Computed values

Formula, Space group, Case, Theory, Remark, Result, measured
N (nitrogen), "P6₃/mmc, #194", -, LAK, doubtful: it includes the strain energy of another functional's geometry, energy relative to the R-3c structure 12.02 meV/atom, -
ScAl₂Ga₂N₅, "Imm2, #44", -, r2SCAN meta-GGA, without LO-TO splitting, top optical phonon 802 cm-1, -
Pd₁₂AuSn₃, "P4/mmm, #123", -, DFT (PBEsol), -, volume 16 Å³/atom, -
C₄H₁₀F₄SiS₂, "P2₁/c, #14", -, DFT-LDA, -, volume 9 Å³/atom, -
W₁₀O₂₉, "P2/m, #10", [001]–[010] shear strain: +3.6%, mBEEF, -, calculated band gap 0.0 eV, -
Co₃Ti₂Si, "P3̄m1, #164", -, MS1, doubtful: it includes the strain energy of another functional's geometry, energy of formation -0.7 eV/atom, -
Sc₄Ge₂N, "I4/mmm, #139", -, PET-OMat-S (machine-learned potential), -, energy of formation -1.1 eV/atom, -
Pd₂Ge, "P4/nmm, #129", (001) plane strained biaxially by +2.4%, r2SCAN meta-GGA, -, calculated band gap 0.0 eV, -
C28H20N2O4, C2/c, at 1.5 GPa, r2SCAN+D3(BJ), -, lowest optical phonon at the zone centre (negative if imaginary) 38.73 cm⁻¹, -
CdSnZn₂Te₄, "I4̄, #82", -, r2SCAN meta-GGA, -, median energy of the optical transitions 3.903 eV, -
Ca2Cd3Cu2, C2/m, -0.8% biaxial strain in the (001) plane, BLYP, -, density of states within about 0.2 eV of the Fermi level 0.446 states/eV per atom, -
Mg₂Ga₂S₅, "P3̄m1, #164", -, DFT-LDA, doubtful: it includes the strain energy of another functional's geometry, energy of formation -1.1 eV/atom, -
Ba₃Cu₂P₄, "C2/m, #12", lattice fixed to that of Ba₃Ag₂P₄, DFT (PBEsol), -, density of states within about 0.2 eV of the Fermi level 0.164 states/eV per atom, -
MoSn₂S₂Se₄, "P3m1, #156", pressurized to 3 GPa, rev-vdW-DF2, -, volume 22 Å³/atom, -
Cd₂Hg₃ZnS₆, "Cm, #8", pressurized to 8 GPa, HSE06 hybrid DFT, -, calculated band gap 1.5 eV, -
zinc-blende BeS, F-43m, "+1.5% biaxial strain in the (111) plane, other dimensions held", r2SCAN meta-GGA, -, "hole mass (harmonic mean over directions) 0.494 m_e; energy relative to the unstrained cell 4.768 meV/atom; mean in-plane stress, positive in tension 3.545 GPa", -
In₂Ge₃S₃Te₃, "R3m, #160", -, r2SCAN+SOC, -, density of states within about 0.4 eV of the Fermi level 0.206 states/eV per atom, -
PdNiF₆, "R3̄, #148", 90° magnetic spiral, DFT (PBEsol), -, net moment 0.0 μB/atom, "PdNiF6 (LiSbF6 type, R-3): saturation moment per atom 0.177 μB (4.2 K, magnetization vs 1/H)"
Nb₂FeCoNi₂GaAl, "Pmm2, #25", -, r2SCAN meta-GGA, -, density 8.075 g/cm³; mean distance to the nearest neighbour 2.574 Å; lattice constant a 4.210 Å; lattice constant b 4.211 Å; lattice constant c 5.970 Å; mean distance from the Nb site to its 8 nearest neighbours 2.581 Å, -
ZrCo2Al, Fm-3m, -, MS0, -, net moment 0.3 μB/atom, saturation moment per atom 0.152 μB (at 4.2 or 5 K)
C₉H₅N, "P1̄, #2", (001) plane strained biaxially by -1.5%, r2SCAN+D3(BJ), -, volume 11 Å³/atom, "unstrained C9H5N (P-1): volume 11.28 Å³/atom (120 K, diffraction)"
Co4AuGa5, P4/mmm, -, MS-PBEl, doubtful: it includes the strain energy of another functional's geometry, energy of formation -0.3 eV/atom, -
CdHg₃S₂TeSe, "Imm2, #44", "ordered, space group Imm2, 50% unlike pairs", GAM, doubtful: it includes the strain energy of another functional's geometry, energy of formation -0.1 eV/atom, -
Sc₃Ga₂Al₂N₇, "R3m, #160", uniaxially strained by +2.4% along [112̄0], r2SCAN+D3(BJ)-ATM, -, "hole mass (harmonic mean over directions) 0.559 m_e; energy relative to the unstrained cell 6.615 meV/atom; uniaxial stress, positive in tension 8.755 GPa", -
rhombohedral double perovskite Ba₂BiSbO₆, -, -, QSGW, -, onset of strong absorption (10 per μm) 4.938 eV; reflectance at 589 nm 12.39 %; refractive index at 589 nm 2.086; extinction coefficient at 589 nm 0.000; refractive index at 193 nm 2.518; extinction coefficient at 193 nm 0.665, -
CrRu₂ZnN, "P4/mmm, #123", -, HSE06 hybrid DFT, -, net moment 0.5 μB/atom, -
NbGe₂O₆, "P3̄1m, #162", -, MACE-MPA-0 (machine-learned potential), -, volume 11 Å³/atom, -
Mn₂CoGe, "P4/mmm, #123", (001) plane strained biaxially by -3%, DFT-LDA, -, density of states within about 0.2 eV of the Fermi level 0.955 states/eV per atom; mean Fermi velocity 2.225 10⁵ m/s; spin polarisation near the Fermi level -11.95 %; largest spin moment on one atom 2.344 μB, -
CsKInBi, "R3m, #160", -, r2SCAN meta-GGA, -, volume 44 Å³/atom, -
Sb₂S₇, "P1̄, #2", -, PET-OMAD-S+D3(BJ) (machine-learned potential), -, bulk modulus 21 GPa, -
V2MoS8, Cmm2, at 1 GPa, r2SCAN+D3(BJ), -, volume 25 Å³/atom, -
Ag₇Au, "C2/m, #12", -, EAM (force field), without LO-TO splitting, top optical phonon 172 cm-1, -